DFT results

Compound & Space group & Case & Functional & Remark & Volume [Å³ per atom] & measured \\
\hline
InTe & Fm-3m & -1% uniaxial strain along [001] & PBE+D3(BJ) & - & 29.7 & unstrained InTe (Fm-3m): volume = 29.22 Å³/atom (diffraction) \\
HfCo3B4 & P63/m, hexagonal & - & DFT-PBE & - & 9.1 & - \\
Cd3Zn5S8 & P3m1, trigonal & +1% uniaxial strain along [1-100] & DFT-PBEsol & - & 21.3 & - \\
Cu2CdPb & Fm-3m, cubic & - & PET-OMat-S (machine-learned potential) & - & 18.7 & - \\
HfTi3Si4 & Pmmm & -2.25% uniaxial strain along [001] & MACE-MPA-0 (machine-learned potential) & - & 15.3 & - \\
Pd5InAs & P4/mmm, tetragonal & -1% biaxial strain in the (001) plane & MACE-MPA-0 (machine-learned potential) & - & 16.5 & - \\
Li2MnF5 & C2/c, monoclinic & - & DFT-PBEsol & not the ground state & 10.6 & volume = 10.62 Å³/atom (diffraction) \\
layered hexagonal AlN & - & - & DFT-PBE & - & 9.9 & AlN (P63mc): volume = 10.43 Å³/atom (diffraction) \\
VMoGeSi3 & Amm2, orthorhombic & - & vdW-DF & - & 14.4 & - \\
Ba2TaHfO6 & P4/mmm & - & DFT-PBEsol & - & 13.9 & - \\
Sn2SiGeO8 & Pmmm, orthorhombic & +0.5% biaxial strain in the (001) plane & rigid-ion Morse (force field) & - & 10.5 & - \\
PbGeCSi & R3m & at 4 GPa & DFT-PBEsol & - & 17.1 & - \\
Sn2Pt2S7Se & Cm, monoclinic & -3% uniaxial strain along [100] & SevenNet-l3i5+D3(BJ) (machine-learned potential) & - & 20.2 & - \\
Cu3PdN & Pm-3m & +1.5% biaxial strain in the (110) plane & SevenNet-l3i5 (machine-learned potential) & - & 11.8 & - \\
Heusler VMn2Al & Fm-3m, cubic & - & DFT-PBE & doubtful & 12.3 & - \\
TiTaO4 & P-4m2 & - & PET-OMat-S (machine-learned potential) & - & 10.4 & - \\
BeHgZnTe3 & Cm, monoclinic & - & DFT-PBEsol & - & 27.7 & - \\
CaIrSi3 & I4mm & - & DFT-PBEsol & - & 17.1 & - \\
LaFe12Si6 & R-3m, rhombohedral & - & DFT-PBE & - & 13.3 & - \\
Cs2SiF6 & Fm-3m, cubic & - & DFT (r2SCAN) & - & 19.5 & volume = 19.52 Å³/atom (diffraction) \\
TaMo2S3Se3 & P3m1 & - & PBE+D3(BJ) & - & 18.7 & - \\
Ga3PAs2 & P3m1, trigonal & +1.5% biaxial strain in the (0001) plane & PET-MAD-S 1.6 (machine-learned potential) & - & 22.4 & - \\
KSnP & P63mc, hexagonal & - & DFT (r2SCAN) & - & 29.6 & - \\
Au4PbP10 & R3m, rhombohedral & - & DFT-PBEsol & - & 20.2 & - \\